Simulation summary

[r2SCAN] tetragonal Ge2SbY5 in I4/mcm, No. 140: density of states at the Fermi level with spin-orbit coupling = 0.66 per eV per atom
[r2SCAN+rVV10] TlPtH2Cl8 in C2/m: magnetic moment = 0.00 μB/atom
[r2SCAN] cubic Co6Sc12Sn in Im-3, No. 204: computed band gap with SOC = 0.00 eV
[HSE06] monoclinic CuLaTe2 in P2_1/c, No. 14: computed smallest direct gap = 0.66 eV, computed band gap with SOC = 0.21 eV, computed SOC-corrected minimum direct gap = 0.64 eV
[r2SCAN+rVV10] orthorhombic RbSb in P2_12_12_1, No. 19: formation energy from the elements = -0.57 eV atom⁻¹ [observed: formation enthalpy -100 kJ/mol (298.15 K, National Bureau of Standards selected value)]
[r2SCAN] orthorhombic As4Ba2Rh5 in Fmmm, No. 69: C_abs/V of a small sphere in water (400–700 nm) = 18 μm²/μm³, C_abs/V of a small sphere in water (700–1350 nm) = 8.2 μm²/μm³
[r2SCAN+U] monoclinic BrCr2O4P in P2_1/c, No. 14: hole effective mass along [010] = 31 m_0
[HSE06] tetragonal AgCl6Cs2Hg in I4/mmm, No. 139: computed Eg = 0.87 eV
[r2SCAN] tetragonal IrSn4Sr2Zn3 in P-4m2, No. 115: cell volume per atom = 23.7 A^3/atom
[r2SCAN shifted to the HSE06 gap] orthorhombic FNb3O7 in Cmmm, No. 65: E_onset (direct absorption, α = 1/μm) = 3.73 eV, computed blueshift of the absorption onset from the bandgap = 0.77 eV, E_onset (direct absorption, α = 10/μm) = 3.97 eV, α_dir(589 nm) = 0.00 per μm, maximum theoretical PV efficiency for a 0.5-micrometer-thick absorber (direct absorption only) = 0.4 %
[r2SCAN] tetragonal Al3InPt4Sr2 in P-4m2, No. 115: absolute value of the nuclear quadrupole coupling constant of indium = 25.6 MHz, highest nuclear quadrupole resonance frequency of indium = 4.27 MHz
[r2SCAN] monoclinic LuNaO8Se2 in C2/m, No. 12: avg. Bader charge (Na) = 0.91 e, avg. Bader charge (Lu) = 2.32 e, avg. Bader charge (Se) = 3.02 e, avg. Bader charge (O) = -1.16 e
[r2SCAN] tetragonal Nb5Ru2V in I4/mmm, No. 139: unscreened Drude ħω_p = 5.50 eV, minimum unscreened plasma energy over polarizations = 5.22 eV, energy of the lowest-lying plasmon = 10.79 eV, −ε1/ε2 at 633 nm = 0.18, absorptance averaged over the solar spectrum in the opaque limit = 33 %, visible light transmission (VLT) through a 10 nm film = 11 %
[r2SCAN] tetragonal Cu2STe in P-4m2, No. 115: colour parameter L* = 86, a* = -4, b* value = 69, chroma C* = 69
[HSE06] monoclinic Ba2Cu5F14 in C2/c, No. 15: magnitude of the largest Cu magnetic moment within atomic spheres = 0.82 Bohr magnetons
[r2SCAN+rVV10] C7H7BF3KO in Pca21: electric field gradient Vzz at K = 2.28 ×10²¹ V/m², (Vxx − Vyy)/Vzz at the K site = 0.36, absolute value of the nuclear quadrupole coupling constant of potassium = 3.32 MHz, highest nuclear quadrupole resonance frequency of potassium = 1.69 MHz, electric field gradient Vzz at B = -1.83 ×10²¹ V/m², (Vxx − Vyy)/Vzz at the B site = 0.08